Calculated properties

- rock-salt PbSe: PBE computed direct band gap 0.251 eV [observed: smallest direct gap = 0.29 eV (rocksalt, 300 K, direct)]
- CdZn3Te4 (Pm): PBE (remark: doubtful: it includes the strain energy of another functional's geometry) enthalpy of formation -0.45 eV/atom
- Pt3PdGe2Si2 (Pm), (010) biaxial strain, ε = +1.5%: r2SCAN average DOS within approximately ±0.2 eV of the Fermi level 0.258 states/eV per atom, E_strain 4.955 meV/atom, average in-plane stress (tensile positive) 3.210 GPa
- AuIn (Fm-3m): PBE (remark: doubtful) Fermi-surface average of v_F 13.12 10⁵ m/s
- SnSiO4 (P21): PBE computed electronic band gap 2.96 eV
- cubic diamond (C), (111) biaxial strain, ε_∥ = +1%, ε_⊥ = 0: PBEsol mean nearest-neighbor separation 1.541 angstrom, distance from carbon to the closest atom in its first coordination shell 1.541 angstrom, longest center-to-vertex distance in the C coordination polyhedron 1.553 angstrom
- Sr3SnSe (P3m1): GW (G0W0 from PBE) computed electronic band gap 0.65 eV
- Mg2CdPAs (P3m1), on the lattice of Mg2ZnPAs: PET-OMAD-S (machine-learned potential) (remark: without LO-TO splitting) highest optical phonon frequency at Γ 340 1/cm
- ZrAg (Pm-3m): rVV10 volume 20.7 Å3/atom [observed: ZrAg (P4/nmm): volume = 19.85 Å³/atom (diffraction)]
- NbP (I41md), +0.75% biaxial strain in the (110) plane: PET-MAD-S 1.6 (machine-learned potential) volume 16.2 Å3/atom
- NiBi2SnO6 (R3): MACE-MPA-0 (machine-learned potential) softest optical mode frequency at q = 0 (negative if unstable) 84.01 1/cm
- Sn2PbSi5 (Cm): PBEsol (remark: doubtful: it includes the strain energy of another functional's geometry) enthalpy of formation 0.23 eV/atom
- KBiO2 (R-3m): PBE directional harmonic mean hole mass ⟨1/m_h*⟩⁻¹ 2.475 m_e
- ReSSe (P-1), (001) biaxial strain, ε = +2%: PET-OMat-S+D3(BJ) (machine-learned potential) volume 19.5 Å3/atom
- RbAgI2 (P-3m1), at 1 GPa: PET-MAD-S 1.6 (machine-learned potential) (remark: without LO-TO splitting) highest optical phonon frequency at Γ 109 1/cm
- ZnIn2Se4 (I-4): PBE computed direct band gap 0.979 eV [observed: smallest direct gap = 1.82 eV (thiogallate, 300 K, optical)]
- Cu3AsSe4 (I-42m), +3% uniaxial strain along [100], other dimensions held: PW91 average DOS within approximately ±0.2 eV of the Fermi level 0.382 states/eV per atom
- Li2NiSiO4 (Fmm2): rigid-ion Morse (force field) (remark: doubtful: it relaxed to a cell whose proportions differ from the given one's by over 8%) volume 10.3 Å3/atom
- cubic SrF2 (Fm-3m), at 8 GPa: PBE+D4 softest optical mode frequency at q = 0 (negative if unstable) 259.9 1/cm, average high-frequency dielectric constant 2.298 [observed: SrF2 (fluorite, Fm-3m) at ambient pressure: electronic permittivity = 2.07 (80 K)]
- PtCu2 (P-3m1), +1.5% biaxial strain in the (0001) plane, other dimensions held: revPBE computed electronic band gap 0.00 eV
- NaNbO3 (R3m): r2SCAN+rVV10 volume 12.3 Å3/atom [observed: NaNbO3 (Pbcm): volume = 11.89 Å³/atom (diffraction)]
- W3Mo2 (Fmmm), (100) biaxial strain, ε = -2.4%: PBE volume 15.5 Å3/atom
- TaVCN (Pmm2), -0.75% uniaxial strain along [100]: r2SCAN a 2.747 angstrom, b-axis lattice constant 2.912 angstrom, unit-cell parameter c 9.977 angstrom, ρ_calc 10.73 g cm⁻³, mean nearest-neighbor separation 2.143 angstrom, distance from tantalum to the closest atom in its first coordination shell 2.182 angstrom
- cubic perovskite CsCdF3 (Pm-3m), (001) biaxial strain, ε = -1.6%: PBE volume 18.6 Å3/atom